Computed values

- perovskite neodymium orthochromite: hybrid DFT (HSE06) (remark: 4f levels left out) calculated energy band gap 4.40 eV [measured: optical gap = 3.1 eV (at room temperature, from a Tauc plot of absorption, on a polycrystal)]
- SrBiO2Br (I4mm): hybrid DFT (HSE06) calculated energy band gap 2.99 eV